Calculated properties

Within PET-OMAD-S (machine-learned potential), TeO$_3$ [P6$_3$22] is found to have a volume of 11.7 Å³/atom. Measurements on TeO3 (R-3c) find a volume of 11.27 Å³/atom (diffraction).
YMo$_5$ [P4/mmm] was studied in PBEsol, where its volume equals 16.9 Å³/atom.
MgSn8 [I4/mmm] was studied in PBEsol+D3(BJ), where its volume equals 24.6 Å³/atom.
Within HSE12s, CdZn$_4$S$_3$Te$_2$ [R3m] is found to have a volume of 24.6 Å³/atom.
Within vdW-DF3-opt2, Sc$_2$CuAl [Amm2] is found to have a volume of 18.6 Å³/atom.
Within SCAN+rVV10, CsKAg$_2$O$_4$ [C2] (-2% biaxial strain in the (001) plane) is found to have a volume of 21.4 Å³/atom.
open-framework Si (Si24) [Cmcm] (-1% biaxial strain in the (010) plane) was studied in SevenNet-0 (machine-learned potential), where its volume equals 21.8 Å³/atom. Measurements on unstrained Si (Fd-3m) find a volume of 20.02 Å³/atom (diffraction).
MgMoPd$_6$ [P4/mmm] was studied in PBEsol, where its volume equals 14.7 Å³/atom.
C16 Zr$_2$Ni [I4/mcm] (+1.5% uniaxial strain along [110]) was studied in PET-OMat-S (machine-learned potential), where its volume equals 18.5 Å³/atom. In the lab, unstrained Zr2Ni (I4/mcm) shows a volume of 18.47 Å³/atom (diffraction).
AgRhS$_2$ [R$\bar{3}$m] was studied in r2SCAN, where its volume equals 19.3 Å³/atom.
Within PBEsol, Mg2Au2AlGa [P-4m2] is found to have a volume of 19.7 Å³/atom.
Within r²SCAN+D3(BJ)-ATM, MgAl2O4 [Imma] is found to have a volume of 9.2 Å³/atom. Experiment gives MgAl2O4 (Fd-3m) a volume of 9.42 Å³/atom (diffraction).
InGa3AlSb5 [R3m] (+2% biaxial strain in the (0001) plane) was studied in PET-OMat-S (machine-learned potential), where its volume equals 32.3 Å³/atom.
Within PBEsol, PbGe [C2/m] (at 2 GPa) is found to have a volume of 30.0 Å³/atom.
Within BEEF-vdW, TiPdAuIn [F$\bar{4}$3m] is found to have a volume of 17.9 Å³/atom.
CaAg2Se2 [P-3m1] was studied in HSE06, where its volume equals 23.4 Å³/atom.